When Ni3B (Cmcm) is calculated with DFT-r2SCAN (remark: without LO-TO splitting), the highest Γ-point phonon frequency is 603 cm^-1. When LiCaVO4 (Cmcm, orthorhombic) is calculated with DFT-r2SCAN (remark: without LO-TO splitting), the highest Γ-point phonon frequency is 890 cm^-1. When Ag2Ga2SeS3 (C2, monoclinic) is calculated with DFT-r2SCAN (remark: without LO-TO splitting), the highest Γ-point phonon frequency is 353 cm^-1. When LaHfSbO6 (P312, trigonal) is calculated with DFT-r2SCAN (remark: without LO-TO splitting), the highest Γ-point phonon frequency is 660 cm^-1. We ran DFT-r2SCAN on Y5NiPb3 (P63/mcm) (remark: has imaginary modes; without LO-TO splitting) and found that its highest Γ-point phonon frequency is 189 cm^-1. When Cs3BiO3 (P213) is calculated with r2SCAN+rVV10 (remark: without LO-TO splitting), the highest Γ-point phonon frequency is 599 cm^-1. We ran DFT-r2SCAN on ZrCrSi (Pnma, orthorhombic) (remark: without LO-TO splitting) and found that its highest Γ-point phonon frequency is 374 cm^-1. We ran DFT-r2SCAN on B19 VPt (Pmma) (remark: without LO-TO splitting) and found that its highest Γ-point phonon frequency is 252 cm^-1. When Cs2CuBr4 (Pnma, orthorhombic) is calculated with r2SCAN+rVV10 (remark: without LO-TO splitting), the highest Γ-point phonon frequency is 236 cm^-1. We ran DFT-r2SCAN on ZrVP (Pnma) (remark: without LO-TO splitting) and found that its highest Γ-point phonon frequency is 393 cm^-1. We ran DFT-r2SCAN on Mg5ZnO6 (C2/m, monoclinic) (remark: without LO-TO splitting) and found that its highest Γ-point phonon frequency is 575 cm^-1. When Cu3AsSe3S (Cm, monoclinic) is calculated with DFT-r2SCAN (remark: without LO-TO splitting), the highest Γ-point phonon frequency is 295 cm^-1. We ran DFT-r2SCAN on MnPdGe (P-62m, hexagonal) (remark: without LO-TO splitting) and found that its highest Γ-point phonon frequency is 241 cm^-1. As measured, K3SbS4 (Cmc21) has a highest zone-centre phonon of 390 cm⁻¹ (powder, Raman). When K3SbS4 (I-43m, cubic) is calculated with r2SCAN+rVV10 (remark: without LO-TO splitting), the highest Γ-point phonon frequency is 357 cm^-1. When CeBr3Cl (C2/m) is calculated with r2SCAN+rVV10 (remark: without LO-TO splitting), the highest Γ-point phonon frequency is 241 cm^-1. When SrNb2V2O11 (R-3m, rhombohedral) is calculated with DFT-r2SCAN (remark: has imaginary modes; without LO-TO splitting), the highest Γ-point phonon frequency is 1025 cm^-1. We ran DFT-r2SCAN on Y2Ti2O7 (C2/m) (remark: without LO-TO splitting) and found that its highest Γ-point phonon frequency is 851 cm^-1. We ran DFT-r2SCAN on ordered GaAl2O5 (Pnnm, orthorhombic) (remark: has imaginary modes; without LO-TO splitting) and found that its highest Γ-point phonon frequency is 961 cm^-1. When BiZn2ScO6 (R3, rhombohedral) is calculated with DFT-r2SCAN (remark: without LO-TO splitting), the highest Γ-point phonon frequency is 642 cm^-1. We ran DFT-r2SCAN on NaTeF5 (Pnma, orthorhombic) (remark: without LO-TO splitting) and found that its highest Γ-point phonon frequency is 626 cm^-1. We ran r2SCAN+U on Na2Co(HPO3)2 (P212121, orthorhombic) (remark: without LO-TO splitting) and found that its highest Γ-point phonon frequency is 2511 cm^-1. We ran DFT-r2SCAN on PdRhF6 (P21/c, monoclinic) (remark: without LO-TO splitting) and found that its highest Γ-point phonon frequency is 553 cm^-1. We ran r2SCAN+rVV10 on MnSnSe4 (P2/m, monoclinic) (remark: without LO-TO splitting) and found that its highest Γ-point phonon frequency is 278 cm^-1. When 2H-BaCoO3 (P63/mmc, hexagonal) is calculated with r2SCAN+U (remark: has imaginary modes; without LO-TO splitting), the highest Γ-point phonon frequency is 655 cm^-1.